Simulation summary

r2SCAN meta-GGA predicts that Os2SbS3 (C2/m) has a volume of 17.4 A^3/atom.

r2SCAN meta-GGA predicts that rhombohedral Ni4RbAs2 (R-3m) has a density of 6.50 g/cm³, a cohesive energy of 3.88 eV atom⁻¹ and a total density of states (TDOS) at E_F of 0.85 per eV per atom.

r2SCAN meta-GGA gives trigonal ScCuS2 (P-3m1) a volume of 16.8 A^3/atom. Measurements on ScCuS2 (P3m1) find a volume of 18.40 Å³/atom (diffraction).

HSE06 hybrid DFT gives monoclinic SrBaP2Se6 (P21) a computed direct gap E_g^dir of 3.20 eV.

r2SCAN meta-GGA gives SrLa2Al2O7 (I4mm) a heat of formation of -3.53 eV atom⁻¹.

r2SCAN+rVV10 predicts that Cs2RuI6 (I4/mmm) has a maximum on-site magnetic moment of 1.47 μB and a magnetisation μ_0M of 0.00 T.

HSE06 hybrid DFT gives orthorhombic AlLiSiO4 (C2221) a computed direct gap E_g^dir of 7.01 eV.

DFT (PBEsol) predicts that trigonal Ni2OsC6N6 (P-31m) has a density of 4.11 g/cm³.

DFT (PBE) predicts that hexagonal Al6CeLi3 (P6/mmm) has a heat of formation of -0.12 eV atom⁻¹.

r2SCAN meta-GGA predicts that MnFe2N (C2221) has a volume of 10.9 A^3/atom.

r2SCAN meta-GGA gives tetragonal CaB2C2 (I4/mcm) (non-spin-polarized) a density of 2.70 g/cm³ and a cohesive energy of 6.37 eV atom⁻¹.

DFT (PBE) predicts that RbSiBO4 (P31c) has a magnetic moment of 0.00 μ_B/atom.

r2SCAN meta-GGA predicts that the tetragonal Al2Zn2La (103) surface (I4/mmm) has a specific surface energy of 1.35 J/m2.

r2SCAN meta-GGA predicts that hexagonal Cu3Ni2Y (P6/mmm) has a density of 7.91 g/cm³, a formation energy ΔE_cp relative to the most competing phases of -2 meV/atom, a cohesive energy of 4.43 eV atom⁻¹ and a total density of states (TDOS) at E_F of 0.35 per eV per atom.

r2SCAN+rVV10 predicts that orthorhombic IrTeCl (Pmmn) has a heat of formation of -0.45 eV atom⁻¹.

r2SCAN meta-GGA predicts that cubic IrSrNaH6 (F-43m) has a magnetic moment of 0.00 μ_B/atom.